Computed values

Co2GeS2Se (space group No. 4), biaxially strained by +2.4% in the (010) plane by PBEsol -> volume 14.6 Å³ per atom
hcp lithium metal (space group No. 194) by PBE+D3 -> volume 18.9 Å³ per atom [expt.: volume 21.34 Å³/atom (78 K, diffraction)]
TaO2Br (space group P4/mmm) by SevenNet-0 (machine-learned potential) -> volume 19.7 Å³ per atom
CdPbSeTe (space group No. 38) by PBEsol -> volume 28.7 Å³ per atom
tungsten trisulphide (WS3) (space group No. 129), at 2 gigapascals by LDA -> volume 25.7 Å³ per atom
rhombohedral KO3I (space group No. 160) by MACE-MPA-0 (machine-learned potential) -> volume 19.2 Å³ per atom [expt.: KO3I (P1): volume 17.76 Å³/atom (diffraction)]
PdCo5 (space group P-6m2), +1.2% biaxial strain in the (11-20) plane by PET-OMat-S (machine-learned potential) -> volume 11.9 Å³ per atom
CdPbI4 (space group No. 156), biaxially strained by +1.2% in the (0001) plane by LDA -> volume 37.0 Å³ per atom